NiSc2As (space group Amm2, No. 38) / r²SCAN / shear modulus 66 GPa / Young's modulus 164 GPa
Hf2ZrO (space group Cc) / LDA / shear modulus 76 GPa / Young's modulus 198 GPa
Sc3Ni4Ge2Si2 (space group Immm) / r²SCAN / shear modulus 88 GPa / Young's modulus 220 GPa
Nb6Mg3O11 (space group P-3m1, No. 164) / r2SCAN+rVV10 / shear modulus 95 GPa / Young's modulus 246 GPa
Sn3SrS4 (space group R-3m, No. 166) / r²SCAN / shear modulus 32 GPa / Young's modulus 80 GPa
HfSe5 (space group Cmcm, No. 63) / r²SCAN / shear modulus 12 GPa / Young's modulus 31 GPa
RhYGe2 (space group Cmcm, No. 63) / r²SCAN / shear modulus 32 GPa / Young's modulus 87 GPa
CaMg5O6 (space group C2/m) / r²SCAN / shear modulus 115 GPa / Young's modulus 276 GPa
In2Ni6Ho3 (space group Im-3m, No. 229) / r²SCAN / shear modulus 48 GPa / Young's modulus 124 GPa
Sn3GaHf5 (space group P6_3/mcm, No. 193) / r2SCAN+rVV10 / shear modulus 81 GPa / Young's modulus 201 GPa
CuTlF6 (space group R-3, No. 148) / r2SCAN+U / shear modulus 25 GPa / Young's modulus 62 GPa
BaCaTi2O6 (space group Pmm2) / r²SCAN / shear modulus 67 GPa / Young's modulus 168 GPa
Co5Ni (space group P-62m) / r²SCAN / shear modulus 88 GPa / Young's modulus 235 GPa
CuSb (space group P6_3/mmc, No. 194) / r²SCAN / shear modulus 29 GPa / Young's modulus 78 GPa
CdGa2GeAs4 (space group I-42m) / r2SCAN+rVV10 / shear modulus 39 GPa / Young's modulus 98 GPa
Zr3Cu4Ga4 (space group Immm) / r²SCAN / shear modulus 76 GPa / Young's modulus 191 GPa
W3Ta13 (space group Amm2, No. 38) / r2SCAN+rVV10 / shear modulus 69 GPa / Young's modulus 188 GPa
V2ZrCaO8 (space group I-4m2, No. 119) / r²SCAN / shear modulus 57 GPa / Young's modulus 151 GPa
chromium gallium carbide MAX phase / PBEsol / shear modulus 129.3 GPa / Young's modulus 317 GPa
ordered Sb2Se1.5S1.5 (space group P2_1/m, No. 11) / r2SCAN+rVV10 / shear modulus 14 GPa / Young's modulus 36 GPa
TaTe2 (tantalum ditelluride) (space group P6_3/mmc, No. 194) / LDA / shear modulus 22 GPa / Young's modulus 56 GPa
Rh2O3(II)-type gallium(III) oxide / r²SCAN / shear modulus 108 GPa / Young's modulus 281 GPa [experiment: Ga2O3 (C2/m): shear modulus 79.9 GPa (single crystal, resonant ultrasound spectroscopy); Ga2O3 (β, C2/m): Young's modulus 228 GPa (single crystal)]
NbOsB (space group Pbam) / r²SCAN / shear modulus 189 GPa / Young's modulus 472 GPa
GaY6Si2 (space group Immm, No. 71) / r²SCAN / shear modulus 40 GPa / Young's modulus 99 GPa
WVTa (space group Imma, No. 74) / r2SCAN+rVV10 / shear modulus 106 GPa / Young's modulus 277 GPa
Ag2GeSeS2 (space group Cmc2_1, No. 36) / r²SCAN / shear modulus 14 GPa / Young's modulus 38 GPa
BaBe2N2 (space group I4/mcm) / r²SCAN / shear modulus 64 GPa / Young's modulus 159 GPa
Au7Pd2 (space group C2/m, No. 12) / r²SCAN / shear modulus 30 GPa / Young's modulus 86 GPa
LiTi2S4 (space group C2/m) / r2SCAN+rVV10 / shear modulus 39 GPa / Young's modulus 94 GPa
BaLi2I4 (space group Cccm, No. 66) / r²SCAN / shear modulus 8 GPa / Young's modulus 21 GPa
Li5YS4 (space group C2/m) / r2SCAN+rVV10 / shear modulus 34 GPa / Young's modulus 84 GPa
ZrCuAgTe3 (space group C2/m, No. 12) / r2SCAN+rVV10 / shear modulus 22 GPa / Young's modulus 56 GPa